Computed values

* SnTi2CaO6 (Pmm2, orthorhombic): hybrid DFT (HSE06) volume 13.3 Å³/atom
* LaCN2F (Cmcm, orthorhombic): optB86b-vdW volume 13.1 Å³/atom
* HgZnS2 (R3m): DFT (r2SCAN) volume 22.6 Å³/atom
* AgZnInSe3 (Cm): r2SCAN+rVV10 volume 25.8 Å³/atom
* CuScSeS (P3m1): DFT (r2SCAN) volume 19.7 Å³/atom
* LaKI4 (P2/c, monoclinic): DFT (r2SCAN) volume 50.5 Å³/atom
* InAl3P4 (P-43m): DFT (r2SCAN) volume 21.7 Å³/atom
* β-beryllia: DFT (r2SCAN) volume 7.1 Å³/atom; vs observed: volume 6.97 Å³/atom (diffraction)
* Cu2O (Pn-3m): r2SCAN+rVV10 volume 12.6 Å³/atom; vs observed: volume 12.97 Å³/atom (diffraction)
* Rb2N2Cl (C2/m, monoclinic): vdW-DF3-opt2 volume 26.5 Å³/atom
* GaInAg2Te4 (I-4, tetragonal): DFT (r2SCAN) volume 32.3 Å³/atom
* Pb3BaLi2 (P6/mmm, hexagonal): DFT-PBEsol volume 27.6 Å³/atom
* T2-phase Ta5GeB2: DFT (r2SCAN) volume 14.2 Å³/atom
* Tl4Sc5 (P63/mcm, hexagonal): DFT (r2SCAN) volume 23.3 Å³/atom
* Bi2CaO6 (P-31m, trigonal): hybrid DFT (HSE06) volume 14.7 Å³/atom
* Ba3Ag3Au2 (Cmcm): DFT (r2SCAN) volume 31.0 Å³/atom
* Hf3Se2 (I4/mmm, tetragonal): vdW-DF-cx volume 20.5 Å³/atom
* In3Se2S2 (R-3m, rhombohedral): DFT (r2SCAN) volume 24.5 Å³/atom
* AlLa3O6 (Cmc21, orthorhombic): r2SCAN+rVV10 volume 15.4 Å³/atom
* Ga2InN3 (Cmc21, orthorhombic): hybrid DFT (HSE06) volume 12.6 Å³/atom
* PbC4O4 (I4/mcm): r2SCAN+rVV10 volume 12.4 Å³/atom
* BaH2O (Pnma, orthorhombic): DFT (r2SCAN) volume 14.0 Å³/atom
* Zr6Ge2O (P4/mnc, tetragonal): DFT (r2SCAN) volume 18.6 Å³/atom
* cadmium polonide (F-43m, cubic): DFT (r2SCAN) volume 38.5 Å³/atom; vs observed: volume 37.01 Å³/atom (diffraction)